DFT results

Compound; Symmetry; Case; Functional; Remark; Calculated bandgap energy [eV]; observed
NaCl-type NaH; -; (001) biaxial strain, ε_∥ = +2%, ε_⊥ = 0; HSE06; -; 4.72; -
TiMo2; I4/mmm; -; r2SCAN; -; 0.00; -
Sn₂Ge₂Se₃Te; P4/mmm, no. 123; at p = 1 GPa; MS2; -; 0.00; -
Pb3S2Se; P-3m1; -2% biaxial strain in the (0001) plane; LDA; -; 0.00; -
SnHfS4; -; sheet, on the lattice of SnPtS4; optB88-vdW; -; 0.25; -
ordered CuIn₀.₅Al₁.₅; Fmm2, no. 42; -; LDA (VWN); -; 0.00; -
CdZn2Te3; P3m1; -; GW (G₀W₀@LDA); -; 1.66; -
SnZnSeTe; Pm, no. 6; (001) in-plane biaxial strain of -3%; PBEsol; -; 0.00; -
SiGe; P-6m2; -; PBEsol; -; 0.17; Si0.5Ge0.5 (alloy, amorphous): optical gap = 1.43 eV (film, hydrogenated a-Si,Ge:H, about 50 at.% Ge, magnetron sputtered, Tauc plot)
ordered In₀.₅Ga₀.₅As; Pmc2₁, no. 26; -; PBE; -; 0.00; In0.5Ga0.5As (alloy): band gap = 0.8 eV (polycrystal, 100 K, direct, n = 5e16 to 2.5e18 cm-3, photoconductivity)
TaTi₄C₅; I4/mmm, no. 139; (100) in-plane biaxial strain of +1.6%; PBE; -; 0.00; -
rock-salt AgCl; Fm-3m; -; GW (G₀W₀@PBE); -; 2.26; band gap = 3.3 eV (rock-salt, indirect)
ordered In₀.₅Al₀.₅N; P3m1, no. 156; P3m1 site ordering, fraction of unlike pairs = 25%; PBE+D3(BJ); -; 0.64; In0.5Al0.5N (alloy, wurtzite, P63mc): optical gap = 2.56 eV (film, sputtered on sapphire, degenerate n-type 10^20-10^21 cm-3, Burstein-Moss shifted)
BaTiSe₂H₂; Pmm2, no. 25; -; HSE06; -; 1.19; -
CaMnSn; P4/nmm, no. 129; -; PBEsol; not the ground state; 0.00; -
3R graphite (C); -; (0001) in-plane biaxial strain of -2%; r2SCAN; -; 0.00; unstrained C (diamond, Fd-3m): band gap = 5.4 eV (300 K)
RuCoNi₂Al₅; Pmm2, no. 25; at p = 8 GPa; PBE; -; 0.00; -
ordered InCl₀.₇₅Br₀.₂₅; P4/mmm, no. 123; at p = 4.5 GPa; HSEsol; -; 0.82; -
InCuGa₂O₄; P6̄m2, no. 187; -; HSEsol; -; 0.00; -
InGaO₃; R3c, no. 161; -; PBE; -; 1.31; InGaO3 (β-Ga2O3 type, C2/m): band gap = 3.3 eV (approximate)
GaN; P63/mmc; -; PBE0@PBE; -; 3.39; GaN (P63mc): band gap = 3.5 eV (bulk)
Pt₄Pd₂GeSi₂; Immm, no. 71; -; MS2; -; 0.00; -
SrGeO₃; R32, no. 155; at p = 10 GPa; PBE; -; 1.71; SrGeO3 (cubic perovskite, Pm-3m) at ambient pressure: band gap = 2.7 eV
Cd₂HgZnSe₄; Cm, no. 8; (001) in-plane biaxial strain of +2%; PBE0@PBE; -; 1.25; -